| compound | space group | case | functional | formation energy [eV per atom] | measured |
|---|---|---|---|---|---|
| olivine-type Mg2SiS4 | Pnma | - | r2SCAN | -1.33 | - |
| rhombohedral Bi2Te3 | R-3m | - | r2SCAN+rVV10 | -0.27 | formation enthalpy -79.1 kJ/mol (at 298 K, by electromotive force measurements) |
| Ti4Sr3BaO12 | I4mm | - | r2SCAN | -3.44 | - |
| Fe3SnGe | R-3m | - | r2SCAN | 0.01 | - |
| PbTe2 | I4/mcm | - | r2SCAN+rVV10 | -0.28 | - |
| Cs2O2 | Immm | - | r2SCAN | -1.14 | formation enthalpy -120.5 kcal/mol |
| Cu6La5 | Cmmm | - | r2SCAN | -0.16 | - |
| HgBe7Si8As4P12 | P1 | - | HSE06 | -0.35 | - |
| Pb6GeO8 | F-43m | - | r2SCAN | -1.38 | - |
| Cr3P2O8 | P21/c | - | r2SCAN+U | -2.29 | - |
| orthorhombic MgSiN2 | - | - | r2SCAN+rVV10 | -1.43 | - |
| Hf2MoAl3 | R-3m | - | r2SCAN | -0.46 | - |
| Ti5PtBa6O18 | P3m1 | - | HSEsol | -3.07 | - |
| In3Pd4Hf | I4/mmm | - | r2SCAN | -0.66 | - |
| Bi | P6/mmm | - | r2SCAN | 0.12 | - |
| Hg8Sr8OS15 | P1 | - | HSEsol | -1.29 | - |
| Cr2TeO6 | P42/mnm | - | r2SCAN+U | -1.91 | - |
| Zr2HfC3 | P-3m1 | - | r2SCAN+rVV10 | -1.06 | - |
| CoBaSiO4 | P63 | - | r2SCAN | -2.62 | - |
| Y4TlN3 | P63/mmc | - | r2SCAN | -1.58 | - |
| MoBe | Cmcm | - | r2SCAN | -0.23 | - |
| Zr36B18N18Cl | Cm | no spin | r2SCAN | -1.30 | - |
| SnIn2ZnP4 | I-42m | - | r2SCAN | -0.32 | - |
| TbO(NO3) | P-421m | - | r2SCAN+rVV10 | -1.83 | - |